[PBEsol] orthorhombic Ga₃AlK₂Rb₂H₁₆ [Fmmm, no. 69]: volume = 12.1 Å³ per atom
[SevenNet-0 (machine-learned potential)] LiCuS [P63/mmc]: volume = 15.0 Å³ per atom
[GFN1-xTB (tight binding)] Si4GeC [Pm]: volume = 17.9 Å³ per atom
[PW91] hexagonal dinickel phosphide: volume = 11.3 Å³ per atom; vs lab value: volume 11.17 Å³/atom (diffraction)
[PBEsol] β-mercury [I4/mmm, no. 139]: volume = 23.9 Å³ per atom; vs lab value: Hg (P21/c): volume 45.13 Å³/atom (diffraction)
[vdW-DF2] monoclinic Na₃PS₂Se₂ [P2₁, no. 4]: volume = 24.8 Å³ per atom
[SevenNet-0 (machine-learned potential)] monoclinic magnesium metagermanate [C2/m, no. 12]: volume = 11.3 Å³ per atom; vs lab value: MgGeO3 (C2/c): volume 10.88 Å³/atom (293 K, diffraction)
[GFN1-xTB (tight binding)] cubic Sn₃Ge₅ [P4̄3m, no. 215]: volume = 27.1 Å³ per atom
[PET-MAD-S 1.6 (machine-learned potential)] BAlAsSb [P3m1]: volume = 20.8 Å³ per atom
[MACE-MPA-0 (machine-learned potential)] hexagonal tin dioxide [P6₄22, no. 181]: volume = 23.0 Å³ per atom; vs lab value: SnO2 (P42/mnm): volume 11.91 Å³/atom (diffraction)
[PBE] orthorhombic Pt₂Mo [Immm, no. 71]: volume = 15.4 Å³ per atom; vs lab value: volume 14.77 Å³/atom (diffraction)
[PET-OMAD-S (machine-learned potential)] Si5C3 [P-43m]: volume = 12.5 Å³ per atom
[SCAN] B1 scandium arsenide: volume = 20.5 Å³ per atom; vs lab value: volume 20.39 Å³/atom (diffraction)
[PBEsol] InAlO3 [R-3c]: volume = 10.0 Å³ per atom
[PBE] MgSnN2 [P-6m2]: volume = 13.3 Å³ per atom
[PBE] orthorhombic MoW₂O₉ [Cmmm, no. 65]: volume = 14.0 Å³ per atom